HSE gives Th3P4-type Hf3N4 a volume per atom of 10.7 Å³/atom. In the lab, it shows a volume of 10.75 Å³/atom (diffraction).

HSE predicts that θ-Al2Cu [I4/mcm] has a volume per atom of 14.8 Å³/atom. As measured, Al2Cu (I4/mcm) has a volume of 14.96 Å³/atom (diffraction).

HSE predicts that hafnium nickel aluminum arsenide (Hf2Ni2AlAs) [#122] (uniaxial [001] strain of -1%) has a volume per atom of 16.6 Å³/atom.

GGA-PBEsol gives Fe4PtPdNi2 [Cmmm] (at 5 GPa) a volume per atom of 11.8 Å³/atom.

GGA-PBEsol predicts that tantalum niobium vanadium oxide (TaNb2VO10) [#8] (P = 2 GPa) has a volume per atom of 12.9 Å³/atom.

MACE-MPA-0 (machine-learned potential) predicts that Fe4MnGa5 intermetallic [#123] has a volume per atom of 12.8 Å³/atom.

r²SCAN predicts that strontium lanthanum ruthenium oxide (Sr2LaRuO6) [#123] has a volume per atom of 15.7 Å³/atom.

mBEEF predicts that cesium beryllium phosphide (CsBe4P3) [#123] has a volume per atom of 17.2 Å³/atom.

HSE06+D3 predicts that SiSSe [#14] (uniaxial [001] strain of +2%) has a volume per atom of 26.4 Å³/atom.

PET-OMat-S+D3(BJ) (machine-learned potential) gives C3H9ClSi [#11] ((100) in-plane biaxial strain of +1%) a volume per atom of 11.1 Å³/atom. When unstrained C3H9ClSi (P21/m) is measured, the volume is 11.72 Å³/atom (157 K, diffraction).

MACE-MPA-0 (machine-learned potential) gives Rh3AgCu2Al2 intermetallic [#47] a volume per atom of 13.8 Å³/atom.

MEAM (force field) predicts that FeCo7 intermetallic [#187] has a volume per atom of 11.2 Å³/atom.

LDA predicts that sodium zinc antimonide (NaZnSb) [#129] ((001) in-plane biaxial strain of -1.5%) has a volume per atom of 22.1 Å³/atom. In the lab, unstrained NaZnSb (P4/nmm) shows a volume of 24.61 Å³/atom (diffraction).

rVV10 gives C14H14N4O4 [#2] (P = 4 GPa) a volume per atom of 7.8 Å³/atom. In the lab, C14H14N4O4 (P-1) at ambient pressure shows a volume of 9.93 Å³/atom (298 K, diffraction).

HSE predicts that potassium actinium bismuth selenide (K2AcBiSe4) [#10] has a volume per atom of 32.7 Å³/atom.

HSE gives ZnAg3 intermetallic [#221] a volume per atom of 16.9 Å³/atom.

r²SCAN predicts that GeSi2 [#63] has a volume per atom of 17.2 Å³/atom.

GGA-PBEsol predicts that ordered CsRu2As1.5P0.5 [#38] has a volume per atom of 23.2 Å³/atom.

MACE-MPA-0 (machine-learned potential) predicts that sodium copper nitride (Na5CuN2) [#139] has a volume per atom of 23.5 Å³/atom.

GGA-PBEsol gives BaCa2Cu2Ga2 intermetallic [#166] a volume per atom of 25.7 Å³/atom.

CHGNet 0.3.0 (machine-learned potential) gives Mn6O [P-31m] (-1.5% uniaxial strain along [11-20]) (remark: doubtful: it relaxed to a cell whose proportions differ from the given one's by over 8%) a volume per atom of 10.2 Å³/atom.

GGA-PBEsol predicts that Nb6V7 intermetallic [#166] has a volume per atom of 15.3 Å³/atom.

rev-vdW-DF2 predicts that Sn2WMoS8 [P3m1] has a volume per atom of 20.1 Å³/atom.

HSE06+D3 predicts that CO2 [P42/mnm] (at 8 GPa) has a volume per atom of 10.6 Å³/atom. Experiment gives CO2 (Pa-3) at ambient pressure a volume of 14.82 Å³/atom (150 K, diffraction).

PET-OMAD-S (machine-learned potential) predicts that CrMn3Ni2 [Amm2] (at 4 GPa) has a volume per atom of 10.2 Å³/atom.

r²SCAN predicts that Sr3ZrTiRuO9 [Amm2] has a volume per atom of 12.8 Å³/atom.

PET-OMat-S (machine-learned potential) predicts that ordered Ta0.5Nb0.5Au3Zn2 [#123] (P = 10 GPa) has a volume per atom of 15.6 Å³/atom.

r²SCAN gives CdSnAsSb [#9] (uniaxial [001] strain of +2%) a volume per atom of 31.8 Å³/atom.

GGA-PBEsol gives Mg4Sc5Ni [P4/mmm] (+2% uniaxial strain along [001]) a volume per atom of 21.4 Å³/atom.

GGA-PBEsol predicts that Zr2Cr2CN3 [#44] has a volume per atom of 10.3 Å³/atom.

GGA-PBEsol predicts that orthorhombic perovskite MgGeO3 has a volume per atom of 9.3 Å³/atom. As measured, MgGeO3 (C2/c) has a volume of 10.88 Å³/atom (293 K, diffraction).

r²SCAN predicts that B2PAs [#122] (uniaxial [001] strain of +1.6%) has a volume per atom of 12.7 Å³/atom.